Simulation summary

compound & space group & system & functional & remark & result & experiment \\
\hline
BeHg4Se5 & No. 82 & +0.8% isotropic strain within the (100) plane & B1WC & doubtful: the gap is so narrow that the bands may be crossed or inverted & theoretical minimum direct band gap 0.092 eV & - \\
HfOI2 & No. 160 & pressurized to 1 GPa & HSE06+D3 & - & strong-absorption onset (α = 10 μm⁻¹) 3.511 eV; reflectivity at 589 nm 22.86 %; refractive index at 589 nm 2.824; extinction coefficient k at 589 nm 0.148; refractive index at 193 nm 2.209; extinction coefficient k at 193 nm 1.472 & - \\
MoRuAl & No. 187 & - & DFT-LDA & - & volume 14.1 A^3/atom & - \\
PbSi2 & No. 156 & - & DFT (PBEsol) & - & formation energy per atom 0.36 eV/atom & - \\
C14 TaCo2 & P63/mmc & +3% uniaxial strain along [11-20] & r2SCAN meta-GGA & - & volume 12.5 A^3/atom & unstrained TaCo2 (Fd-3m): volume = 12.59 Å³/atom (diffraction) \\
Mg2LaSbO6 & No. 146 & - & SevenNet-0 (machine-learned potential) & without LO-TO splitting & highest-frequency Γ mode without LO–TO splitting 642 cm-1 & - \\
Zr4PtIn3 & No. 123 & - & r2SCAN meta-GGA & - & density of electronic states g(E) within roughly 0.2 eV on either side of the Fermi level 0.643 states/eV per atom; Hill shear modulus 52.02 GPa; VRH Young's modulus 134.7 GPa; elastic constant C11 162.8 GPa; elastic constant C12 72.91 GPa; elastic constant C13 87.91 GPa & - \\
PbCd2SSe2 & Cm & - & DFT-LDA & - & hole eff. mass (directional harmonic avg.) 0.772 m0 & - \\
Cs3Cl2Br & No. 187 & uniaxial ε_[0001] = +1.6%, ε_⊥ = 0 & DFT (PBEsol) & - & average electron effective mass 0.40 m0 & - \\
Cu2VSeO3 & No. 8 & - & OFR2 & - & magnetic moment 0.14 μ_B/atom & - \\
HfZrTaS6 & No. 156 & pressurized to 1 GPa & DFT (PBEsol) & - & density of electronic states g(E) within roughly 0.2 eV on either side of the Fermi level 0.282 states/eV per atom & - \\
TaWMoN3 & No. 146 & uniaxial ε_[0001] = +1.5%, ε_⊥ = 0 & DFT (PBEsol) & - & density of electronic states g(E) within roughly 0.4 eV on either side of the Fermi level 0.426 states/eV per atom; strain energy E_s 5.275 meV atom⁻¹; uniaxial stress σ (positive in tension) 11.80 GPa & - \\
Si6CSn4Ge & No. 1 & pressurized to 4 GPa & r2SCAN meta-GGA & - & volume 21.5 A^3/atom & - \\
SnPtS4 & No. 115 & [001] axis strained uniaxially by +1% & r²SCANh & - & theoretical minimum direct band gap 2.436 eV & - \\
CuAg2NbS3Te & No. 9 & - & DFT (PBEsol) & - & average electron effective mass 1.12 m0 & - \\
Ba5Hf4Se13 & No. 139 & - & HSE06 hybrid DFT & - & theoretical minimum direct band gap 1.268 eV & - \\
fluorine & No. 64 & - & evGW0@r²SCAN & - & theoretical minimum direct band gap 10.76 eV & - \\
Hf3FeIr2 & P4/mmm & +2.4% biaxial strain in the (001) plane & r2SCAN meta-GGA & doubtful & magnetic moment 0.16 μ_B/atom & - \\
cristobalite-type germanium dioxide & No. 92 & biaxially strained by +2.4% in the (100) plane, cell otherwise fixed & r2SCAN meta-GGA & - & average electron effective mass 0.46 m0 & - \\
CrMg6 & No. 225 & - & MS-PBEl & not the ground state & magnetic moment 0.53 μ_B/atom & - \\
RbSrSb & No. 194 & - & HSE12 & - & theoretical VBM–CBM gap 1.28 eV & - \\
C7H9N & C2/c & at 1.5 GPa & rVV10 & - & volume 7.9 A^3/atom & C7H9N (C2/c) at ambient pressure: volume = 9.41 Å³/atom (150 K, diffraction) \\
Hf4NbC3N2 & No. 166 & - & SevenNet-0 (machine-learned potential) & - & volume 12.0 A^3/atom & - \\
Hf9Pd11 & No. 87 & pressurized to 4 GPa & r2SCAN meta-GGA & - & density of electronic states g(E) within roughly 0.4 eV on either side of the Fermi level 0.632 states/eV per atom & - \\
Lu5CSe4 & No. 87 & - & r2SCAN meta-GGA & - & density of electronic states g(E) within roughly 0.2 eV on either side of the Fermi level 0.410 states/eV per atom; Hill shear modulus 52.38 GPa; VRH Young's modulus 131.3 GPa; isotropic Poisson ratio (VRH) 0.253; longitudinal acoustic velocity (polycrystalline average) 4.067 km s⁻¹; S-wave velocity of the polycrystalline material 2.338 km s⁻¹ & - \\
ordered CdS0.5Se0.5 & No. 156 & +1.12% shear deformation between [11-20] and [1-100] & PET-OMAD-S (machine-learned potential) & - & strain energy E_s 0.156 meV atom⁻¹; τ_shear 0.166 GPa & - \\
Fe7Ni3 & No. 12 & - & DFT (PBEsol) & - & lattice parameter along the a axis 12.82 Å; length of lattice vector b 3.439 Å; lattice parameter c 4.998 Å; density 8.708 g/cm3; average nearest-neighbor distance 2.443 Å; β angle of the conventional unit cell 101.0 ° & - \\
ordered PuSe0.25S0.75 & No. 221 & +2.4% isotropic strain within the (001) plane & DFT (PBEsol) & - & density of electronic states g(E) within roughly 0.2 eV on either side of the Fermi level 3.318 states/eV per atom; DOS spin polarization near E_F 90.73 %; largest single-site spin moment (m_max) 4.955 μB; average in-plane stress (σ_xx + σ_yy)/2 (tensile > 0) 4.810 GPa & - \\
In4Al2Sb3As3 & No. 115 & - & HSE06 hybrid DFT & - & theoretical minimum direct band gap 0.501 eV & - \\
Y3Ru2In & P4/mmm & +2% uniaxial strain along [100] & HSEsol & - & density of electronic states g(E) within roughly 0.2 eV on either side of the Fermi level 0.393 states/eV per atom; strain energy E_s 3.311 meV atom⁻¹; uniaxial stress σ (positive in tension) 2.799 GPa & - \\
δ-tantalum nitride & No. 225 & - & SevenNet-0 (machine-learned potential) & without LO-TO splitting & highest-frequency Γ mode without LO–TO splitting 407 cm-1 & - \\
HfZr3S3Se5 & No. 8 & - & HLE16 & - & theoretical VBM–CBM gap 0.82 eV & - \\